{"formula": "cubic Bi₃Y₄Sb", "sg": "Pm3̄m", "xc": "r2SCAN+rVV10", "bulk modulus [GPa]": 62}
{"formula": "LiMg4RhF12", "sg": "I41md", "case": "(100) surface", "xc": "DFT (r2SCAN)", "ionization energy [eV]": 6.67}
{"formula": "monoclinic indium(II) telluride", "sg": "P2/m", "xc": "hybrid DFT (HSE06)", "theoretical band gap [eV]": 1.50, "experiment": "InTe (I4/mcm): band gap = 0.22 eV (polycrystal, optical absorption)"}
{"formula": "hexagonal MgSr₄SiTe₂Se", "sg": "P6₃/mmc", "xc": "r2SCAN+rVV10", "shear modulus [GPa]": 28, "Young's modulus [GPa]": 68}
{"formula": "orthorhombic Ta₂GeB₃", "sg": "Cmcm", "xc": "DFT (r2SCAN)", "volume [Å³/atom]": 10.8}
{"formula": "rhombohedral RhRbS₂ (0001) surface", "sg": "R3̄m", "xc": "r2SCAN+rVV10", "surface energy [J/m2]": 0.66}
{"formula": "hexagonal InTlNb₁₂Si₄C₆ (112̄0) surface", "sg": "P6̄", "xc": "DFT (r2SCAN)", "surface energy [J/m2]": 1.91}
{"formula": "trigonal BiLaSbI₃", "sg": "P3", "case": "hydrogen in an interstitial position (Hᵢ)", "xc": "the study of a defect (r2SCAN+rVV10, against HSE06's band edges)", "defect's formation energy in mid-gap, under the growth that favours it [eV]": 0.29}
{"formula": "rhombohedral FeNi₃CsO₈", "sg": "R3̄m", "xc": "r2SCAN+U", "density [g/cm³]": 4.03, "energy above competing phases [meV/atom]": 70}
{"formula": "tetragonal W₈Ta", "sg": "I4/mmm", "xc": "DFT (r2SCAN)", "volume [Å³/atom]": 16.1}
{"formula": "orthorhombic ordered SbTe₀.₅Se₂.₅ (130) surface", "sg": "Cmcm", "xc": "DFT (r2SCAN)", "remark": "on (130), O next to Sb, H to Se", "barrier to splitting gaseous H2O in r2SCAN [eV]": 0.32, "transition-state energy for splitting H2O in r2SCAN [eV]": 0.32}
{"formula": "W3Mo2O15", "sg": "R3c", "case": "(11-20) surface", "xc": "r2SCAN+rVV10", "semilocal electron affinity [eV]": 6.26, "semilocal ionisation energy [eV]": 8.97}
{"formula": "ZrGeSi", "sg": "Cmcm", "case": "(001) surface", "xc": "DFT-PBEsol", "surface energy [J/m2]": 1.50}
{"formula": "orthorhombic Cu₃La₂Ba₁₀O₆N₆", "sg": "Immm", "xc": "DFT (r2SCAN)", "density [g/cm³]": 6.02, "energy above competing phases [meV/atom]": 33, "cohesive energy [eV/atom]": 4.81, "states at Fermi level [per eV per atom]": 0.22}
{"formula": "Te4S5", "sg": "C2", "xc": "r2SCAN+rVV10", "volume [Å³/atom]": 28.3}
{"formula": "Sr2Ca(SO4)F4", "sg": "Pmma", "xc": "hybrid DFT (HSE06)", "net magnetic moment [μB/atom]": 0.00}
{"formula": "cubic Cs₂SiI₆", "sg": "Fm3̄m", "xc": "DFT (r2SCAN)", "bulk modulus [GPa]": 10}
{"formula": "LiSiON", "sg": "Pca21", "xc": "DFT (r2SCAN)", "net magnetic moment [μB/atom]": 0.00}
{"formula": "Be4Se3S", "sg": "Pmn21", "xc": "derived from a search for surface states (r2SCAN)", "remark": "may differ on a face or cut of like energy", "share of the crystal's semilocal gap that the face keeps [%]": 93}
{"formula": "orthorhombic AlPt₂Sr₂", "sg": "Immm", "xc": "DFT-PBEsol", "bulk modulus [GPa]": 72}
{"formula": "trigonal AlFe₂ (011̄1) surface", "sg": "P3̄m1", "xc": "the study of adsorption in BEEF-vdW (on RPBE's structures)", "spread of the adsorption energy of H over BEEF-vdW's ensemble [eV]": 0.06, "spread of the adsorption energy of Cl over BEEF-vdW's ensemble [eV]": 0.16, "spread of the adsorption energy of H less that of Cl over BEEF-vdW's ensemble [eV]": 0.16}
{"formula": "monoclinic Cu₃PSe₃S", "sg": "Cm", "xc": "HSEsol", "theoretical band gap [eV]": 1.40}
{"formula": "SnTe3O8", "sg": "Ia-3", "xc": "hybrid DFT (HSE06)", "net magnetic moment [μB/atom]": 0.00}
{"formula": "hexagonal CrSr₃N₃", "sg": "P6₃/m", "xc": "DFT (r2SCAN)", "theoretical band gap [eV]": 0.00}
{"formula": "rhombohedral Bi₂ThLi₄Te", "sg": "R3̄m", "xc": "r2SCAN+rVV10", "bulk modulus [GPa]": 36}
{"formula": "rhombohedral Co₂Fe₃Mn₃Zr₄ (011̄8) surface", "sg": "R3̄m", "xc": "DFT (r2SCAN)", "surface energy [J/m2]": 2.31}
{"formula": "triclinic In₃LuO₆", "sg": "P1", "xc": "DFT (r2SCAN)", "density [g/cm³]": 7.67, "energy above competing phases [meV/atom]": 16, "cohesive energy [eV/atom]": 5.19}
{"formula": "monoclinic AgYBaSeS₂", "sg": "P2₁/m", "xc": "a fit to the RPA's screening (on r2SCAN's bands)", "inverse range of the screening [Å⁻¹]": 1.26}
{"formula": "BaSnS2", "sg": "P21/c", "case": "(210) surface", "xc": "DFT (r2SCAN)", "surface energy [J/m2]": 0.38}
{"formula": "tetragonal Zn₄Se₃F₂ (1114) surface", "sg": "I4₁/amd", "xc": "r2SCAN+rVV10", "semilocal ionisation energy [eV]": 6.46, "semilocal electron affinity [eV]": 4.21}
{"formula": "CuSb2Te", "sg": "P-3m1", "xc": "r2SCAN+D4", "net magnetic moment [μB/atom]": 0.00}
{"formula": "K4Na4Tl3InAl4F24", "sg": "P-42m", "case": "(001) surface", "xc": "band alignment in G0W0 (on r2SCAN's bands)", "remark": "from the mean of two faces 0.4 eV apart; about 0.9 eV less on a face of like energy", "ionisation energy by G0W0 at the most stable face [eV]": 7.77, "electron affinity by G0W0 at the most stable face [eV]": 0.47}